First-principles data

compound  space group  case  theory  remark  result  measured
CsYHf₂O₆  P4/mmm  -  PBE  -  formation energy -3.1 eV per atom  -
RuCo₂PtAl₄  Cmmm  -1.5% biaxial strain in the (001) plane  LDA  -  D(E) averaged from about 0.2 eV below to about 0.2 eV above E_F 0.319 states/eV per atom; E_strained − E_unstrained 5.468 meV atom⁻¹; ⟨σ_∥⟩ (tension positive) -5.058 GPa  -
Bi₂ScIn₃Sb₂Te₁₂  -  atomically thin sheet  PBE  doubtful  conduction band minimum below the vacuum level 5.0 eV  -
NaCdP  P6₃mc  -  BLYP  -  isotropic shear modulus μ (Hill approximation) 13.87 GPa; E_VRH 35.25 GPa; C11 75.72 GPa; C12 29.27 GPa; C13 3.94 GPa; C33 33.80 GPa  -
WS₂  -  atomically thin sheet, +4.5% uniaxial strain along a shortest lattice vector, other dimensions held  PBE0@PBE  -  calculated lowest direct band-gap energy E_dir 2.627 eV  -
Hg₂P₃Cl  C2/c  +1.6% uniaxial strain along [100], other dimensions held  HSE06@PBE  -  calculated E_gap 1.6 eV  -
BiOI  -  sheet  LDA  -  unit cell dimension a 3.942 angstrom; average nearest-neighbor distance 2.653 angstrom; vertical height h between the lowest and highest atoms 6.054 angstrom; minimum first-shell distance around I 3.320 angstrom; longest I bond length in the first coordination shell 4.250 angstrom  -
MoAl₅  P6₃22  -  PBEsol  -  volume 15 A^3/atom  volume = 15.43 Å³/atom (diffraction)